KAuSn (C2/m) by r2SCAN -> incompressibility 25 GPa
Ni$_{3}$Zn (Pm$\bar{3}$m) by r2SCAN -> incompressibility 193 GPa
W (Pm-3n) by r2SCAN -> incompressibility 316 GPa; vs experiment: W (Im-3m): bulk modulus 299 GPa (single crystal, from elastic constants)
Na$_{2}$Ti$_{3}$O$_{7}$ (P2$_{1}$/m) by r2SCAN -> incompressibility 105 GPa
zircon-type TmVO$_{4}$ by r2SCAN+U -> incompressibility 153 GPa
NiRh$_{2}$ (Pnma) by r2SCAN -> incompressibility 232 GPa
Pd$_{13}$Ge$_{2}$ (P$\bar{1}$) by r2SCAN -> incompressibility 167 GPa
InZr$_{2}$Te$_{4}$ (C2/m) by r2SCAN -> incompressibility 26 GPa
MgSnBi2 (I-42d) by r2SCAN+rVV10 -> incompressibility 36 GPa
AcVO4 (P21/c) by r2SCAN+rVV10 -> incompressibility 103 GPa
La$_{3}$Zn$_{3}$Ga$_{2}$ (Cmcm) by r2SCAN -> incompressibility 54 GPa
K$_{2}$GeSe$_{3}$ (P$\bar{1}$) by r2SCAN+rVV10 -> incompressibility 18 GPa
Ag$_{2}$InAlTe$_{4}$ (I$\bar{4}$) by r2SCAN+rVV10 -> incompressibility 47 GPa
2H-AgCoO$_{2}$ (P6$_{3}$/mmc) by r2SCAN -> incompressibility 188 GPa
CsCl-type GdRh by r2SCAN -> incompressibility 109 GPa
LiCdInSe$_{3}$ (Cm) by r2SCAN+rVV10 -> incompressibility 40 GPa
CuGeON (Pmc21) by r2SCAN -> incompressibility 79 GPa
Nb$_{3}$As (P4$_{2}$/n) by r2SCAN -> incompressibility 192 GPa
Sr$_{2}$PdSi$_{3}$ (P6/mmm) by r2SCAN -> incompressibility 69 GPa
Cu$_{2}$InAlSe$_{3}$S (P1) by r2SCAN -> incompressibility 69 GPa
Ba$_{4}$In$_{2}$Te$_{2}$Se$_{5}$ (Imm2) by r2SCAN -> incompressibility 24 GPa
Ba$_{4}$Zr$_{3}$O$_{10}$ (I4/mmm) by r2SCAN -> incompressibility 138 GPa
Ge$_{2}$Po (Cmcm) by r2SCAN+D4 -> incompressibility 39 GPa
Sc$_{2}$OsAl (P4/mmm) by r2SCAN -> incompressibility 118 GPa
TiW$_{2}$Re (Immm) by r2SCAN -> incompressibility 277 GPa
CuZnW$_{2}$O$_{8}$ (P$\bar{1}$) by r2SCAN+U -> incompressibility 141 GPa
Er$_{4}$GaS$_{2}$ (Cmcm) by r2SCAN -> incompressibility 84 GPa
hexagonal InGaO$_{3}$ (P6$_{3}$/mmc) by r2SCAN+rVV10 -> incompressibility 202 GPa
PbBiO$_{2}$I (Cmcm) by r2SCAN -> incompressibility 45 GPa; vs experiment: PbBiO2I (tetragonal Sillen X, I4/mmm): bulk modulus 43 GPa (powder, 300 K, high-pressure synchrotron XRD)
K$_{2}$AuP (Cmcm) by r2SCAN -> incompressibility 25 GPa
SrCu$_{4}$Sn$_{2}$ (I4/mcm) by r2SCAN -> incompressibility 84 GPa
Sn$_{5}$Se$_{7}$ (C2/m) by r2SCAN -> incompressibility 28 GPa